Computed values

| Crystal | Symmetry | Case | Functional | Remark | Volume [Å³/atom] | lab value |
|---|---|---|---|---|---|---|
| trigonal TlNiInF6 (thallium nickel indium fluoride) | P312 | - | PBEsol | - | 17.0 | - |
| Hf4BP3 | Pm-3m | at 4.5 GPa | PBEsol | - | 16.1 | - |
| orthorhombic Ca-Y-Ag-Ga compound CaYAg2Ga4 | Amm2 | -3% [100] uniaxial strain | PET-MAD-S 1.6 (machine-learned potential) | - | 19.3 | - |
| monoclinic LiCdInSe3 (lithium cadmium indium selenide) | Cm | +1% biaxial strain parallel to (010) | MACE-MPA-0 (machine-learned potential) | - | 28.3 | - |
| monoclinic ordered NiSe1.5S0.5 | C2/m | +0.75% biaxial strain parallel to (010) | rev-vdW-DF2 | - | 17.4 | - |
| cubic Au-Sn-Pb compound Au2Sn3Pb | Pn-3m | - | LDA | - | 24.9 | - |
| orthorhombic SrNa2SiTe4 | I222 | - | WC | - | 33.0 | - |
| monoclinic AgGaOS | P21/c | - | r²SCAN | - | 18.2 | - |
| cubic MnFeRhGe (manganese iron rhodium germanide) | F-43m | -1.6% biaxial strain parallel to (111) | PET-OMat-S (machine-learned potential) | - | 12.6 | - |
| hexagonal In5C3N | P63mc | - | PET-MAD-S 1.6+D3(BJ) (machine-learned potential) | - | 16.5 | - |
| LaBiO3 | P-3m1 | - | MACE-MPA-0 (machine-learned potential) | - | 16.2 | - |
| hexagonal Pt-Cu compound Pt5Cu | P-62m | - | EAM (force field) | - | 14.4 | - |
| rhombohedral bismuth | - | +1% biaxial strain parallel to (10-10) | PBEsol | - | 34.7 | unstrained Bi (R-3m): volume = 34.99 Å³/atom (4 K, diffraction) |
| tetragonal Ti-Rh compound Ti2Rh | I4/mmm | - | r²SCAN | - | 15.2 | - |
| orthorhombic Au2In3Sb2 (gold indium antimonide) | Fmm2 | 2 GPa | PBEsol | - | 22.2 | - |
| C14 Laves phase TaCo2 | - | +3.6% biaxial strain parallel to (10-10) | PET-OMat-S (machine-learned potential) | - | 13.2 | unstrained TaCo2 (Fd-3m): volume = 12.59 Å³/atom (diffraction) |
| tetragonal ZrV2WN2 (zirconium vanadium tungsten nitride) | I-4m2 | - | PET-MAD-S 1.6 (machine-learned potential) | - | 11.8 | - |
| rhombohedral InGaTi5Sb7 (indium gallium titanium antimonide) | R3m | - | PBEsol | - | 24.6 | - |
| tetragonal Mn-In compound Mn2In3 | P4/m | - | HISS | not the ground state | 21.5 | - |
| tetragonal Co-Pt-Ni compound Co2Pt3Ni2 | I4mm | -1.2% [110] uniaxial strain | r²SCAN | - | 12.8 | - |
| C2ClNO | P-1 | at 0.5 GPa | PBEsol+D3(BJ) | - | 14.7 | - |
| orthorhombic ordered RbCuS0.5Te0.5 | Amm2 | - | r²SCAN | - | 34.4 | - |
| triclinic tantalum pentoxide (Ta2O5) | P-1 | - | HSE06+D3 | doubtful: a label or description may not fit the structure that was computed | 13.7 | Ta2O5 (Pmmm): volume = 12.73 Å³/atom (diffraction) |
| tetragonal Th-Pb compound ThPb | P4/mmm | - | r²SCAN | - | 30.1 | ThPb (I41/amd): volume = 29.15 Å³/atom (diffraction) |